Pt5Hg2Al in P4/mmm by r2SCAN -> theoretical energy band gap 0.00 eV
GdGe26Si26N in R3m by HSE06 -> theoretical energy band gap 0.00 eV
tricalcium dinitride (Ca$_{3}$N$_{2}$) in P-3m1, no. 164 by HSE06 -> theoretical energy band gap 2.81 eV; vs expt.: Ca3N2 (α, anti-bixbyite, Ia-3): band gap 1.55 eV
KBeB$_{3}$O$_{6}$ in C222$_{1}$, no. 20 by HSE06 -> theoretical energy band gap 6.94 eV
lithium molybdenum selenide (Li$_{2}$Mo$_{3}$Se$_{4}$) in R-3, no. 148 by HSE06 -> theoretical energy band gap 2.04 eV
Ag$_{2}$HgSiSe$_{4}$ in Pmn2$_{1}$, no. 31 by r2SCAN+rVV10 -> theoretical energy band gap 0.41 eV
barium lanthanum copper telluride (BaLaCuTe$_{3}$) in Cmcm, no. 63 by HSE06 -> theoretical energy band gap 1.41 eV
SrCa$_{2}$Te$_{2}$I$_{2}$ in R-3m, no. 166 by HSE06 -> theoretical energy band gap 3.03 eV
calcium hafnium nitride (Ca$_{2}$HfN$_{2}$) in R-3m, no. 166 by r2SCAN+rVV10 -> theoretical energy band gap 0.00 eV
Si$_{34}$B$_{2}$C$_{35}$O in Pmm2, no. 25 by HSE06 -> theoretical energy band gap 2.02 eV
SrLa2Y4NiBi5S2 in R3m by r2SCAN+rVV10 -> theoretical energy band gap 0.00 eV
Lu5Ir4Ge10 in P4/mbm by r2SCAN -> theoretical energy band gap 0.00 eV; vs expt.: band gap 0 eV (tP38 (Co4Sc5Si10 type), a metal, no gap)
cadmium niobate (Cd$_{2}$Nb$_{2}$O$_{7}$) in I-42d, no. 122 by HSE06 -> theoretical energy band gap 3.57 eV
Be$_{4}$PoTe$_{3}$ in P-43m, no. 215 by HSE06 -> theoretical energy band gap 2.20 eV
calcium thiocyanate (Ca(SCN)$_{2}$) in C2/c, no. 15 by HSE06 -> theoretical energy band gap 4.60 eV
magnesium aluminum boride (Mg$_{2}$AlB$_{2}$) in Cmmm, no. 65 by r2SCAN -> theoretical energy band gap 0.00 eV
I-copper tungsten sulfide by HSE06+D3 -> theoretical energy band gap 2.27 eV; vs expt.: band gap 2.1 eV (powder, diffuse reflectance)
copper tungsten telluride (Cu$_{2}$WTe$_{4}$) in I-43m, no. 217 by HSE06 -> theoretical energy band gap 1.08 eV
nickel cadmium germanide (Ni$_{2}$Cd$_{3}$Ge) in Fd-3m, no. 227 by HSE06 -> theoretical energy band gap 0.00 eV
Sb2O4(SO4) in P2/c by HSE06 -> theoretical energy band gap 3.65 eV
nickel chromium niobium oxide (Ni$_{8}$CrNb$_{15}$O$_{48}$) in P1, no. 1 by r2SCAN+U -> theoretical energy band gap 1.14 eV
TiW2O6 in Pbcn by HSE06 -> theoretical energy band gap 0.24 eV
PdIn$_{7}$V$_{7}$O$_{28}$(SO$_{4}$) in P1, no. 1 by r2SCANh -> theoretical energy band gap 2.39 eV
Ta$_{14}$W$_{14}$O$_{76}$Te in R3, no. 146 by HSE06 -> theoretical energy band gap 2.44 eV
In6AsP5 in C222 by G0W0 with spin-orbit coupling -> theoretical energy band gap 1.20 eV
Cs$_{20}$BiAs$_{3}$S$_{16}$F$_{8}$ in Cm, no. 8 by HSEsol -> theoretical energy band gap 2.76 eV
niobium indium carbide (Nb$_{2}$In$_{2}$C) in P6$_{3}$/mmc, no. 194 by r2SCAN+rVV10 -> theoretical energy band gap 0.00 eV
LaMg2Pt3 in P6/mmm by r2SCAN -> theoretical energy band gap 0.00 eV
K$_{3}$Y$_{2}$(AsO$_{4}$)$_{3}$ in Ia-3d, no. 230 by HSE06 -> theoretical energy band gap 5.51 eV
CaLaAlGeN$_{4}$ in P2$_{1}$, no. 4 by HSE06 -> theoretical energy band gap 3.90 eV
Mn3NiSb3 in Pnma by r2SCAN -> theoretical energy band gap 0.00 eV
tungsten mercury silicide (W$_{10}$Hg$_{3}$Si$_{16}$) in I4/mmm, no. 139 by HSE06 -> theoretical energy band gap 0.00 eV